Simulation summary

LiEuF3 [R-3c] by the Hubbard-I limit (on PBEsol, with multiplets scaled to measurement) => f-ion valence in the Hubbard-I approximation 2
NdIrP [I41md] by the Hubbard-I limit (on PBEsol, with multiplets scaled to measurement) => f-ion valence in the Hubbard-I approximation 3, Hubbard-I excitation energy for fⁿ → fⁿ⁺¹ + valence-band hole 2.6 eV
Sm3Tl5 [Cmcm] by the Hubbard-I limit (on PBEsol, with multiplets scaled to measurement) => f-ion valence in the Hubbard-I approximation 3, Hubbard-I excitation energy for fⁿ → fⁿ⁺¹ + valence-band hole 0.7 eV
UBe2C2 [P-3m1] by the Hubbard-I limit (on PBEsol, with multiplets scaled as the lanthanides' are) => f-ion valence in the Hubbard-I approximation 4, Hubbard-I excitation energy for fⁿ → fⁿ⁺¹ + valence-band hole 1.4 eV
Na2AcCmPo4 [I-4m2] by the Hubbard-I limit (on PBEsol, with multiplets scaled as the lanthanides' are) => f-ion valence in the Hubbard-I approximation 3, Hubbard-I excitation energy for fⁿ → fⁿ⁺¹ + valence-band hole 3.4 eV
Eu2CoRhN2 [Pmmm] by the Hubbard-I limit (on PBEsol, with multiplets scaled to measurement) => f-ion valence in the Hubbard-I approximation 3, Hubbard-I excitation energy for fⁿ → fⁿ⁺¹ + valence-band hole 0.3 eV
Nd2AlO3N [I4mm] by the Hubbard-I limit (on PBEsol, with multiplets scaled to measurement) => f-ion valence in the Hubbard-I approximation 3, Hubbard-I excitation energy for fⁿ → fⁿ⁺¹ + valence-band hole 4.7 eV
ordered UAs0.5P0.5 [R-3m] by the Hubbard-I limit (on PBEsol, with multiplets scaled as the lanthanides' are) => f-ion valence in the Hubbard-I approximation 4, Hubbard-I excitation energy for fⁿ → fⁿ⁺¹ + valence-band hole 0.1 eV
EuSe2 [Fddd] by the Hubbard-I limit (on PBEsol, with multiplets scaled to measurement) => f-ion valence in the Hubbard-I approximation 2
TlSmTe2 [R-3m] by the Hubbard-I limit (on PBEsol, with multiplets scaled to measurement) => f-ion valence in the Hubbard-I approximation 3, Hubbard-I excitation energy for fⁿ → fⁿ⁺¹ + valence-band hole 1.4 eV
EuAlSiN3 [P2_1] by the Hubbard-I limit (on PBEsol, with multiplets scaled to measurement) => f-ion valence in the Hubbard-I approximation 2
YbZrF6 [Fm-3m] by the Hubbard-I limit (on PBEsol, with multiplets scaled to measurement) => f-ion valence in the Hubbard-I approximation 2
EuTe [F-43m] by the Hubbard-I limit (on PBEsol, with multiplets scaled to measurement) => f-ion valence in the Hubbard-I approximation 2
skutterudite CeRu4Sb12 by the Hubbard-I limit (on PBEsol, with multiplets scaled to measurement) => f-ion valence in the Hubbard-I approximation 3, Hubbard-I excitation energy for fⁿ → fⁿ⁺¹ + valence-band hole 3.0 eV
EuIr2 [Fd-3m] by the Hubbard-I limit (on PBEsol, with multiplets scaled to measurement) => f-ion valence in the Hubbard-I approximation 3, Hubbard-I excitation energy for fⁿ → fⁿ⁺¹ + valence-band hole 0.4 eV
Eu3SnI8 [P-3m1] by the Hubbard-I limit (on PBEsol, with multiplets scaled to measurement) => f-ion valence in the Hubbard-I approximation 2
USbSe [P4/nmm] by the Hubbard-I limit (on PBEsol, with multiplets scaled as the lanthanides' are) => f-ion valence in the Hubbard-I approximation 3, Hubbard-I excitation energy for fⁿ → fⁿ⁺¹ + valence-band hole 4.6 eV
Bi2ScU3Te3 [P6_3/mcm] by the Hubbard-I limit (on PBEsol, with multiplets scaled as the lanthanides' are) => f-ion valence in the Hubbard-I approximation 3, Hubbard-I excitation energy for fⁿ → fⁿ⁺¹ + valence-band hole 3.5 eV
Ce2Au2ZnGe [Pmc2_1] by the Hubbard-I limit (on PBEsol, with multiplets scaled to measurement) => f-ion valence in the Hubbard-I approximation 3, Hubbard-I excitation energy for fⁿ → fⁿ⁺¹ + valence-band hole 3.6 eV
U4BeSi3 [Pmm2] by the Hubbard-I limit (on PBEsol, with multiplets scaled as the lanthanides' are) => f-ion valence in the Hubbard-I approximation 3, Hubbard-I excitation energy for fⁿ → fⁿ⁺¹ + valence-band hole 3.4 eV
Li6SmRh [P4mm] by the Hubbard-I limit (on PBEsol, with multiplets scaled to measurement) => f-ion valence in the Hubbard-I approximation 3, Hubbard-I excitation energy for fⁿ → fⁿ⁺¹ + valence-band hole 1.2 eV
YbTaO4 [C2/c] by the Hubbard-I limit (on PBEsol, with multiplets scaled to measurement) => f-ion valence in the Hubbard-I approximation 3, Hubbard-I excitation energy for fⁿ → fⁿ⁺¹ + valence-band hole 4.1 eV
U2Rh3Si5 [Ibam] by the Hubbard-I limit (on PBEsol, with multiplets scaled as the lanthanides' are) => f-ion valence in the Hubbard-I approximation 4, Hubbard-I excitation energy for fⁿ → fⁿ⁺¹ + valence-band hole 0.5 eV
CeYSc2O6 [Pmn2_1] by the Hubbard-I limit (on PBEsol, with multiplets scaled to measurement) => f-ion valence in the Hubbard-I approximation 3, Hubbard-I excitation energy for fⁿ → fⁿ⁺¹ + valence-band hole 6.9 eV
CmPt [Pnma] by the Hubbard-I limit (on PBEsol, with multiplets scaled as the lanthanides' are) => f-ion valence in the Hubbard-I approximation 3, Hubbard-I excitation energy for fⁿ → fⁿ⁺¹ + valence-band hole 3.9 eV
Eu3(PO4)2 [R-3m] by the Hubbard-I limit (on PBEsol, with multiplets scaled to measurement) => f-ion valence in the Hubbard-I approximation 2
Eu2SiO4 [C2/m] by the Hubbard-I limit (on PBEsol, with multiplets scaled to measurement) => f-ion valence in the Hubbard-I approximation 2
EuSO4 [I-42m] by the Hubbard-I limit (on PBEsol, with multiplets scaled to measurement) => f-ion valence in the Hubbard-I approximation 2
YbCoC2 [Amm2] by the Hubbard-I limit (on PBEsol, with multiplets scaled to measurement) => f-ion valence in the Hubbard-I approximation 3, Hubbard-I excitation energy for fⁿ → fⁿ⁺¹ + valence-band hole 1.0 eV
YbFe4Al8 [I4/mmm] by the Hubbard-I limit (on PBEsol, with multiplets scaled to measurement) => f-ion valence in the Hubbard-I approximation 3, Hubbard-I excitation energy for fⁿ → fⁿ⁺¹ + valence-band hole 0.7 eV
U4As3N4 [Amm2] by the Hubbard-I limit (on PBEsol, with multiplets scaled as the lanthanides' are) => f-ion valence in the Hubbard-I approximation 4, Hubbard-I excitation energy for fⁿ → fⁿ⁺¹ + valence-band hole 1.7 eV
SrEuSe2 [I4_1/amd] by the Hubbard-I limit (on PBEsol, with multiplets scaled to measurement) => f-ion valence in the Hubbard-I approximation 2